Simulation summary

compound & symmetry & case & theory & remark & result & experimental value \\
\hline
Mo2S3Te & P3m1 & - & r²SCAN+D3(BJ) & - & computed energy gap 0.27 eV & - \\
TiVSe$_{2}$Te$_{2}$ & - & ultrathin sheet & HSE06 & doubtful: this k-mesh is coarse for a metal & work function 4.98 eV & - \\
Al$_{3}$PAsSb & Cm, #8 & - & SevenNet-0 (machine-learned potential) & - & Voigt–Reuss–Hill shear modulus 27.87 GPa; E$_{VRH}$ 73.76 GPa; Poisson's ratio ν$_{H}$ in the Hill approximation 0.324; empirical Vickers hardness estimate 4.208 GPa; polycrystalline longitudinal sound velocity 5.508 km s⁻¹; aggregate shear-wave velocity V$_{S}$ 2.813 km s⁻¹ & - \\
ZrW$_{2}$N$_{3}$ & Immm, #71 & - & MS2 & - & near-Fermi-level density of states (DOS, window half-width ≈ 0.2 eV) 0.456 states/eV per atom & - \\
MoSeTe & P6$_{3}$mc, #186 & - & rVV10 & - & formation energy from the elements -0.37 eV per atom & - \\
GaTe (gallium telluride) & - & ultrathin sheet & PBE & - & IP 5.30 eV & - \\
MnHfO2Br2 & Pmm2 & +1.2% uniaxial strain along [010] & rev-vdW-DF2 & doubtful & electron effective mass m* 3.71 mₑ & - \\
w-boron nitride & - & (11$\bar{2}$0) plane strained biaxially by +2% & PBEsol & - & cell volume per atom 6.1 Å^3/atom & unstrained BN (F-43m): volume 5.91 Å³/atom (diffraction) \\